Formula	Space group	System	measured	Functional	Magnetic moment [μB/atom]
rhombohedral FeGaO3	R-3, #148	-1.5% strain applied along the [1-100] axis	unstrained FeGaO3 (orthorhombic Pc2_1n, Pna21): saturation moment per atom = 0.09 μB (ceramic, 5 K, vibrating sample magnetometry)	DFT (PBEsol)	0.00
trigonal Co2Pd	P-3m1, #164	-0.75% strain applied along the [0001] axis	-	DFT (PBEsol)	1.27
La3FeAl2O9	Cmmm	+3% biaxial strain in the (001) plane	-	rev-vdW-DF2	0.25
monoclinic FeNiRu2	C2/m, #12	under biaxial strain of +2.4% in the (001) plane, other dimensions fixed	-	DFT (PBE)	0.58